First-principles data

PBEsol predicts that Fe2AlB2 MAB phase (+3.6% strain along [100], no Poisson relaxation) has a density of states N(E) averaged over approximately E_F ± 0.2 eV of 0.502 states/eV per atom, a spin polarisation near the Fermi level of -13.21 %, a largest single-site spin moment (m_max) of 1.248 μ_B, a strain energy of 14.37 meV/atom and a uniaxial stress (+ tensile, − compressive) of 14.10 GPa. Measurements on unstrained Fe2AlB2 (orthorhombic Fe2AlB2 type, Cmmm) find an ordered moment of 1 μB (powder, for Fe, magnetometry).

HSE06 predicts that Y3RuSn3Ge2 in P-62m has a density of states N(E) averaged over approximately E_F ± 0.2 eV of 0.414 states/eV per atom.

BEEF-vdW predicts that NaAc2FeS6 in Fm-3m has a density of states N(E) averaged over approximately E_F ± 0.2 eV of 0.662 states/eV per atom, a spin polarisation near the Fermi level of -60.76 % and a largest single-site spin moment (m_max) of 2.124 μ_B.

r²SCAN gives PdNiCuSn in Pmmm a density of states N(E) averaged over approximately E_F ± 0.2 eV of 0.411 states/eV per atom and a ⟨v_F⟩ of 6.243 10⁵ m/s.

vdW-DF2 predicts that Li7Cu in Fmmm (on the lattice of Au7Cu) has a density of states N(E) averaged over approximately E_F ± 0.2 eV of 0.465 states/eV per atom.

r²SCAN predicts that AgIn4 in I4_1/a has a density of states N(E) averaged over approximately E_F ± 0.2 eV of 0.424 states/eV per atom.

LDA gives PuGa2 in P6/mmm (under biaxial strain of +2.25% in the (11-20) plane, other dimensions fixed) a density of states N(E) averaged over approximately E_F ± 0.2 eV of 2.493 states/eV per atom, a ⟨v_F⟩ of 1.220 10⁵ m/s, a spin polarisation near the Fermi level of 73.23 % and a largest single-site spin moment (m_max) of 5.153 μ_B.

PBEsol gives YPb3 in Pm-3m (at the lattice parameters of CaPb3) (remark: doubtful) a density of states N(E) averaged over approximately E_F ± 0.2 eV of 0.542 states/eV per atom and a ⟨v_F⟩ of 5.895 10⁵ m/s.

WC gives IrAl2 in Fm-3m (uniaxial strain ∥ [111]: +1%) a density of states N(E) averaged over approximately E_F ± 0.2 eV of 0.418 states/eV per atom and a ⟨v_F⟩ of 8.464 10⁵ m/s.

LDA gives Mo2IrPt5 in Amm2 a density of states N(E) averaged over approximately E_F ± 0.2 eV of 0.814 states/eV per atom.

r²SCAN predicts that Ni3In2 in P-3m1 has a density of states N(E) averaged over approximately E_F ± 0.2 eV of 0.787 states/eV per atom, a Hill shear modulus of 23.35 GPa, an E_VRH of 66.02 GPa, an elastic modulus C11 of 172.9 GPa, an elastic modulus C12 of 128.4 GPa and an elastic modulus C13 of 88.36 GPa.

HSE06+D3(BJ) gives Ga2S2Te in R-3m (-3% biaxial strain in the (0001) plane, other dimensions held) a density of states N(E) averaged over approximately E_F ± 0.2 eV of 0.175 states/eV per atom.

PBEsol gives Nb3Mo2Al in P4/mmm a density of states N(E) averaged over approximately E_F ± 0.2 eV of 0.609 states/eV per atom, a Hill shear modulus of 78.24 GPa, an E_VRH of 207.2 GPa, an elastic modulus C11 of 334.8 GPa, an elastic modulus C12 of 129.4 GPa and an elastic modulus C13 of 139.1 GPa.

LDA predicts that Pd2Se3 in R-3m (3 GPa) has a density of states N(E) averaged over approximately E_F ± 0.2 eV of 0.525 states/eV per atom.

LDA predicts that MnCo5Ga2 in I4/mmm has a density of states N(E) averaged over approximately E_F ± 0.2 eV of 0.980 states/eV per atom, a spin polarisation near the Fermi level of -43.37 % and a largest single-site spin moment (m_max) of 2.655 μ_B.

PBEsol predicts that TiV5 in Cmmm has a density of states N(E) averaged over approximately E_F ± 0.2 eV of 1.719 states/eV per atom, a Hill shear modulus of 33.58 GPa, an E_VRH of 94.74 GPa, a polycrystalline Poisson's ratio ν (Hill average) of 0.410, a longitudinal acoustic velocity (polycrystalline average) of 5.973 km s⁻¹ and a polycrystalline transverse sound velocity of 2.328 km s⁻¹.